Computed values

PBEsol predicts that CoFeNiPd in Pmmm, no. 47 (-2% uniaxial strain along [100]) has a volume of 11.7 Å³ per atom.
PET-OMat-S (machine-learned potential) gives CoFe in Pm-3m (-1% uniaxial strain along [111]) a volume of 11.4 Å³ per atom. In the lab, unstrained CoFe (Pm-3m) shows a volume of 11.66 Å³/atom (diffraction).
PBE predicts that Sn2CdZnO4 in Cm has a volume of 18.6 Å³ per atom.
PBEsol predicts that CaZrSi2 in Amm2 (-1% biaxial strain in the (001) plane) has a volume of 19.2 Å³ per atom.
LDA predicts that Sc2SeTe2 in R-3m, no. 166 has a volume of 25.4 Å³ per atom.
r2SCAN gives OSr in P6_3/mmc, no. 194 a volume of 17.0 Å³ per atom. In the lab, OSr (Fm-3m) shows a volume of 14.99 Å³/atom (diffraction).
PET-OMat-S (machine-learned potential) predicts that rock-salt LaS in Fm-3m, no. 225 (-1% biaxial strain in the (001) plane) has a volume of 25.0 Å³ per atom. When unstrained LaS (Fm-3m) is measured, the volume is 25.08 Å³/atom (diffraction).
PBE+U gives CaCrLuO4 in Cmcm, no. 63 a volume of 12.1 Å³ per atom.
PET-OMat-S (machine-learned potential) gives BaIP in Cc, no. 9 a volume of 37.2 Å³ per atom.
PBE+D3 predicts that trigonal Te in P3_121, no. 152 (at 2 GPa) has a volume of 31.7 Å³ per atom. Measurements on Te (P3121) at ambient pressure find a volume of 33.94 Å³/atom (diffraction).
LDA gives SSe3Sn2 in P-3m1, no. 164 (P-3m1 order with 12% unlike pairs) a volume of 23.8 Å³ per atom.
PBE+D3(BJ) predicts that Al2BrClSe2 in Pmm2, no. 25 has a volume of 22.6 Å³ per atom.
rigid-ion Morse (force field) gives SrGeO3 in R32 (at 5 GPa) a volume of 12.2 Å³ per atom. Experimentally, SrGeO3 (C2/c) at ambient pressure has a volume of 15.91 Å³/atom (293 K, diffraction).
PBE+U gives GdNi9Ge4 in I4/mcm a volume of 13.2 Å³ per atom.
rev-vdW-DF2 gives Sb2SnTe4 in R-3m, no. 166 a volume of 32.6 Å³ per atom. When Sb2SnTe4 (R-3m) is measured, the volume is 31.94 Å³/atom (diffraction).
SevenNet-l3i5 (machine-learned potential) predicts that Al3PAs2 in P3m1 has a volume of 22.5 Å³ per atom.
rVV10 gives CGeSiSn in R3m, no. 160 a volume of 18.4 Å³ per atom.
rev-vdW-DF2 gives 2H-MoS2 in P6_3/mmc, no. 194 (at 0.5 GPa) a volume of 17.7 Å³ per atom. Experiment gives MoS2 (P63/mmc) at ambient pressure a volume of 17.86 Å³/atom (diffraction).
rev-vdW-DF2 gives Ge3Sc2Se6 in R3m, no. 160 a volume of 23.7 Å³ per atom.
WC predicts that AlNTi3 in Pm-3m, no. 221 has a volume of 13.7 Å³ per atom.
PBE predicts that CdMg2O4Zn in P4/mmm, no. 123 (-1% biaxial strain in the (110) plane) has a volume of 11.0 Å³ per atom.
RPBE gives BiClCuP in R3m, no. 160 (at 1 GPa) a volume of 28.1 Å³ per atom.
LDA gives Ga2In2Se3Te in Cm, no. 8 (+1% biaxial strain in the (100) plane) a volume of 27.3 Å³ per atom.
PBEsol gives C2SiSn3 in P3m1, no. 156 (at 3 GPa) a volume of 18.4 Å³ per atom.